Task: estimate the r2SCAN meta-GGA result for the (310) surface of Fe5Be5GaSi4 (I4) (no spin).
Answer: vacuum work function 4.4 eV

Task: estimate the r2SCAN meta-GGA result for In2 Ir1 O6 (P42/mnm) (remark: not an altermagnet).
Answer: current spin polarization along the optimal direction 0.00 %, maximum altermagnetic spin splitting 0.00 eV and average altermagnetic (AM) splitting of opposite-spin bands 0.000 eV

Q: What does r2SCAN meta-GGA give for O8 Ti3 Zn2 (P63mc)?
A: The formation enthalpy is -2.8 eV/atom.

Task: estimate the r2SCAN meta-GGA result for Ba2 C1 (C2/m).
Answer: formation enthalpy 0.5 eV/atom

Q: What does r2SCAN meta-GGA give for Ga2RuO6 (P321)?
A: The formation enthalpy is -1.5 eV/atom.

Q: What does the RPA on formation and cohesion (on r2SCAN's orbitals) give for In2 Zr1 (I41/amd) (remark: from hcp Zr and fcc In)?
A: The formation energy from exact exchange plus RPA correlation (EXX+RPA) is -0.37 eV/atom.
In the lab, it shows a formation enthalpy of -114.6 kJ/mol (298 K, drop solution calorimetry in liquid aluminium).

Task: estimate the HSE06 hybrid DFT result for KCd2MnO4(OH)4 (P-1).
Answer: calculated Eg 1.5 eV

Q: What does r2SCAN meta-GGA give for Chevrel-phase Mo3S4?
A: The K0 is 70 GPa.

Q: What does DFT (PBEsol) give for Ga1 Mn2 N1 (P63/mmc)?
A: The ρ is 7.55 g/cc and the energy relative to competing phases is 52 meV atom⁻¹.

Task: estimate the r2SCAN meta-GGA result for F1 Lu1 O3 Zr1 (Pc).
Answer: calculated Eg 4.3 eV

Q: What does r2SCAN meta-GGA give for iron diboride (Pnma)?
A: The ρ is 6.06 g/cc and the cohesive energy is 5.82 eV/atom.

Task: estimate the r2SCAN+rVV10 result for YMg3AsP2 (R3m).
Answer: formation enthalpy -1.0 eV/atom

Q: What does r2SCAN meta-GGA give for Zr2TiO6 (P-62m)?
A: The K0 is 291 GPa.

Q: What does HSE06 hybrid DFT give for Al1 B3 Mo2 O9 (P-3c1)?
A: The calculated minimum direct energy gap is 3.63 eV, the ρ is 4.73 g/cc and the energy relative to competing phases is 12 meV atom⁻¹.

Task: estimate the r2SCAN+U result for Cu2 O3 (P2/c).
Answer: energy gain of the most stable altermagnetic configuration over the lowest non-altermagnetic one -5.9 meV per magnetic atom

Q: What does classical Monte Carlo in a field (on HSE06's couplings and r2SCAN+U's moments) give for vanadium(III) oxyfluoride (Pmn21)?
A: The peak volumetric MCE entropy change (ΔB = 5 T) is 52 mJ/(cm³ K) and the peak isothermal entropy change in a 5 T field is 12.1 J/(kg K).

Q: What does the RPA on formation and cohesion (on r2SCAN's orbitals) give for In4 La1 Sr1 (Imm2) (remark: from fcc In)?
A: The formation energy from exact exchange plus RPA correlation (EXX+RPA) is -0.51 eV/atom.

Task: estimate the DFT (PBEsol) result for Co2Rh (Pnma).
Answer: ρ 10.50 g/cc, energy relative to competing phases 58 meV atom⁻¹ and N(EF) 1.03 per eV per atom

Task: estimate the r2SCAN meta-GGA result for ScFe (Fd-3m).
Answer: largest local moment 2.71 μB, magnetization 0.55 T, absolute spin polarisation at the Fermi level 60 % and energy by which FM order is favored over the best competing order 74 meV per magnetic atom

Q: What does r2SCAN meta-GGA give for Fe5 S1 Si2 (P4/mmm)?
A: The ρ is 6.50 g/cc, the energy relative to competing phases is 272 meV atom⁻¹, the cohesive energy is 4.49 eV/atom and the N(EF) is 0.53 per eV per atom.

Q: What does r2SCAN meta-GGA give for Ru1 Si3 (Cmce)?
A: The ρ is 5.10 g/cc, the energy relative to competing phases is 244 meV atom⁻¹, the cohesive energy is 5.26 eV/atom and the N(EF) is 0.35 per eV per atom.

Q: What does r2SCAN+rVV10 give for Ga3 Te2 (R3m)?
A: The ρ is 4.54 g/cc, the energy relative to competing phases is 232 meV atom⁻¹ and the cohesive energy is 2.92 eV/atom.

Q: What does r2SCAN meta-GGA give for tetragonal CrB (I41/amd)?
A: The cell volume per atom is 8 A^3/atom.
Measurements on CrB (Cmcm) find a volume of 8.55 Å³/atom (diffraction).

Task: estimate the r2SCAN+rVV10 result for RuVO5 (P21/c).
Answer: formation enthalpy -1.8 eV/atom